crystal & symmetry & case & functional & remark & result & experiment \\
\hline
Zr$_{6}$CBi & R$\bar{3}$ & - & DFT-PBEsol & - & elastic constant C33 185.7 GPa; elastic constant C44 49.67 GPa; Poisson's ratio (Hill average) 0.293; longitudinal speed of sound in a polycrystal 4.806 km/s; transverse speed of sound in a polycrystal 2.601 km/s; elastic Debye temperature 314.7 K & - \\
Co2O3 & Ia-3 & - & MACE-MPA-0 (machine-learned potential) & - & volume 10 Å³/atom & - \\
BaPb2Nb2O8 & R3m & - & DFT-PBEsol & - & energy of formation -2.3 eV/atom & - \\
C$_{2}$H$_{2}$Cl$_{4}$ & P2$_{1}$/c & at a pressure of 1.5 GPa & rVV10 & - & volume 16 Å³/atom & - \\
BaMoS4 & I41/a & - & DFT-PBEsol & - & hole mass (harmonic mean over directions) 1.077 m_e & - \\
MgLaCu & C2/m & at a pressure of 2 GPa & BEEF-vdW & - & computed band gap 0.0 eV & - \\
LaScOSe$_{2}$ & P4/nmm & - & WC & doubtful: it includes the strain energy of another functional's geometry & energy of formation -2.5 eV/atom & - \\
Pd5PbSb & P4/mmm & - & WC & - & density of states within about 0.2 eV of the Fermi level 0.453 states/eV per atom & - \\
Cu$_{3}$Sn$_{2}$Sb & P4/mmm & - & rSCAN & doubtful: it includes the strain energy of another functional's geometry & energy of formation 0.3 eV/atom & - \\
Si2CGe & Cm & - & DFT (r2SCAN) & - & volume 15 Å³/atom & - \\
Gd$_{3}$O & P6$_{3}$22 & - & DFT (r2SCAN) & - & transverse speed of sound in a polycrystal 1.985 km/s; elastic Debye temperature 228.2 K & - \\
V$_{2}$Fe$_{2}$PtNi$_{3}$ & I4mm & in the Mn$_{2}$Fe$_{2}$PtNi$_{3}$ lattice & PET-OMat-S (machine-learned potential) & - & bulk modulus 187 GPa & - \\
CoLi$_{7}$ & Fm$\bar{3}$m & - & PET-OMat-S (machine-learned potential) & not the ground state; without LO-TO splitting & top optical phonon 456 cm-1 & - \\
Ba$_{2}$Hf$_{2}$ZrO$_{8}$ & C2/m & - & hybrid DFT (HSE06) & - & computed smallest direct gap 5.803 eV & - \\
Ti$_{2}$Re$_{2}$S$_{7}$Te & Pm & - & r²SCAN+D3(BJ) & - & energy of formation -1.0 eV/atom & - \\
YZnGa & Imm2 & under uniaxial strain of -1% in the [001] direction & DFT-PBEsol & - & longest distance from Y to its first shell of neighbours 3.579 Å; mean transverse strain 0.249 % & - \\
GdAgOSe & P4/nmm & - & hybrid DFT (HSE06) & - & mean electron mass 0.24 m_e & - \\
Hf$_{2}$ZrSiSe$_{8}$ & P$\bar{4}$2m & - & SevenNet-0 (machine-learned potential) & - & volume 23 Å³/atom & - \\
A15 Nb3Si & Pm-3n & - & DFT-PBEsol & - & volume 16 Å³/atom & Nb3Si (Pm-3m): volume 18.79 Å³/atom (diffraction) \\
LaZnAl & P6$_{3}$mc & shear strain of +1.12% between the [11$\bar{2}$0] and [1$\bar{1}$00] directions & DFT-PBEsol & - & energy relative to the unstrained cell 0.367 meV/atom; shear stress 0.467 GPa & - \\
K$_{3}$NaCl$_{8}$F$_{4}$ & I4/mmm & - & LAK & doubtful: it includes the strain energy of another functional's geometry & energy of formation -1.6 eV/atom & - \\
AlAuF6 & R-3 & - & DFT (r2SCAN) & doubtful: a missing or small moment may come from starting with too little spin, or none & computed band gap 0.0 eV & - \\
naphthalene (C$_{10}$H$_{8}$) & - & at a pressure of 1 GPa & TASK & doubtful & hole mass (harmonic mean over directions) 2.736 m_e & - \\
Ga$_{3}$AlPAs$_{3}$ & Pmm2 & - & DFT (LDA) & doubtful: it includes the strain energy of another functional's geometry & energy of formation -0.4 eV/atom & - \\
GaIn$_{4}$As$_{2}$Sb$_{3}$ & I$\bar{4}$m2 & under uniaxial strain of +1% in the [100] direction & DFT-PBEsol & - & volume 31 Å³/atom & - \\
MnNiV$_{2}$O$_{7}$ & C2 & - & r²SCAN+rVV10 & not the ground state & net moment 0.6 μB/atom & - \\
La$_{2}$Ni$_{2}$SnSiAs$_{2}$ & P4mm & - & PET-OMat-S (machine-learned potential) & - & lowest optical phonon at the zone centre (negative if imaginary) 45.75 cm⁻¹ & - \\
Tl$_{2}$SCl$_{4}$Br$_{2}$ & I4/mmm & in the Tl$_{2}$SeCl$_{4}$Br$_{2}$ lattice & DFT (LDA) & - & computed smallest direct gap 1.707 eV & - \\
Pb$_{4}$SSe$_{2}$Te & R3m & R3m configuration, 30% heteroatomic pairs & DFT-PBEsol & - & energy of formation -0.5 eV/atom & - \\
V$_{3}$ZnN$_{2}$ & P6$_{3}$/mmc & in the Ti$_{3}$ZnN$_{2}$ lattice & PBEsol+DMFT & - & largest lasting moment of a d shell in the paramagnet 0.610 μB; largest instantaneous moment of a d shell 1.964 μB; mass enhancement of the quasiparticles 1.653 & - \\
SrCoPdO6 & P-31m & +1% uniaxial strain along [0001] & PET-OMat-S (machine-learned potential) & - & energy relative to the unstrained cell 0.317 meV/atom; uniaxial stress, positive in tension 0.715 GPa & - \\
InGa$_{3}$As$_{2}$P$_{2}$ & Pmm2 & - & DFT-PBEsol & - & computed smallest direct gap 0.573 eV & - \\